CuAl2-type FeGe2, +0.8% biaxial strain in the (110) plane by PBEsol+DMFT → calculated E_g 0.0 eV; vs experiment: unstrained FeGe2 (I4/mcm): band gap = 0 eV (metallic, no gap)
Si (C2/m), -1% uniaxial strain along [100] by HSE12s → calculated E_g 0.7 eV; vs experiment: unstrained Si (α): band gap = 1.1 eV
MgCd3SeTe3 (Pm) by LDA → calculated E_g 0.4 eV
Ti3SbGa2N2 (P3m1) by rev-vdW-DF2 → calculated E_g 0.0 eV
Mg2GeO4 (Imma, orthorhombic), at 4 GPa by PBEsol → calculated E_g 3.1 eV; vs experiment: Mg2GeO4 (spinel, Fd-3m): optical gap = 5.1 eV (film, spectroscopic ellipsometry)
ordered Sn0.5Si0.5S0.5Se1.5 (Cm, monoclinic) by HSE06+D3(BJ) → calculated E_g 1.0 eV
ordered ZnS0.4Te0.6 (I-4m2, tetragonal) by HSE06 → calculated E_g 2.1 eV
Nb3Mo3PtAl (R3, rhombohedral) by BEEF-vdW → calculated E_g 0.0 eV